Computed values

Compound & Symmetry & Case & Method & Result & experimental value \\
\hline
AlBN2 & Pmc21 & neutral N vacancy (next to 2 Al and 2 B), 64-atom cell & HSE06@PBE & calculated largest Eg near the Fermi energy 1.983 eV; calculated ε(lowest unoccupied) − ε(highest occupied) 1.176 eV; total magnetization of the cell 1 μ_B; maximum local spin moment 0.049 μ_B & - \\
Hg₃Bi₂S₂Cl₈ & C2/m & Pb-on-Bi substitution, x_Pb = 25% & r²SCAN+rVV10 & calculated largest Eg near the Fermi energy 3.044 eV; calculated ε(lowest unoccupied) − ε(highest occupied) 0.000 eV & undoped Hg3Bi2S2Cl8 (C2/m): band gap 3.26 eV (optical measurement) \\
In₂AlP₂As & P3m1 & C-on-P substitution (next to 1 Al and 3 In), 1 out of 8 & DFT-PBE & calculated largest Eg near the Fermi energy 0.758 eV; calculated ε(lowest unoccupied) − ε(highest occupied) 0.000 eV & - \\
ordered W₀.₅Mo₀.₅O₃ & P4cc & vanadium-on-W substitution, 1 out of 4 & DFT-PBE & calculated largest Eg near the Fermi energy 0.217 eV; calculated ε(lowest unoccupied) − ε(highest occupied) 0.000 eV & - \\
Sb₂WO₆ & P1̄ & - & hybrid DFT (HSE06) & calculated largest Eg near the Fermi energy 1.643 eV; calculated ε(lowest unoccupied) − ε(highest occupied) 1.643 eV & Sb2WO6 (P-1): band gap 2.38 eV (nanostructure, UV-vis absorption edge of a suspension) \\
InGaAlAs₃ & Imm2 & neutral Li at an interstitial site, 30 atoms/cell & mBJ & calculated largest Eg near the Fermi energy 1.374 eV; calculated ε(lowest unoccupied) − ε(highest occupied) 0.000 eV & - \\
GeSi₅ & Imm2 & neutral Si self-interstitial, 30 atoms/cell & DFT-PBE & calculated largest Eg near the Fermi energy 0.545 eV; calculated ε(lowest unoccupied) − ε(highest occupied) 0.000 eV & - \\
Si2CO6 & C2 & - & HSE06+D3(BJ)-ATM & calculated largest Eg near the Fermi energy 8.252 eV; calculated ε(lowest unoccupied) − ε(highest occupied) 8.252 eV & - \\
InGa₂Al₃As₆ & P1 & neutral In-on-Al antisite (site 3 of 3), 24 atoms/cell & DFT-PBE & calculated largest Eg near the Fermi energy 0.551 eV; calculated ε(lowest unoccupied) − ε(highest occupied) 0.551 eV & - \\
sillimanite (Al2SiO5) & Pnma & neutral O vacancy (next to 3 Al), 32-atom cell & DFT (LDA) & calculated largest Eg near the Fermi energy 3.249 eV; calculated ε(lowest unoccupied) − ε(highest occupied) 3.249 eV & undoped Al2SiO5 (Pnma): band gap 9.1 eV (single crystal, XPS valence edge plus core-level electron energy loss onset) \\
ordered CsCl₀.₆Br₀.₄ & Cmmm & - & DFT-PBE & calculated largest Eg near the Fermi energy 4.873 eV; calculated ε(lowest unoccupied) − ε(highest occupied) 4.873 eV & - \\
Ta₂Se₅ & Pbam & - & hybrid DFT (HSE06) & calculated largest Eg near the Fermi energy 0.564 eV; calculated ε(lowest unoccupied) − ε(highest occupied) 0.564 eV & - \\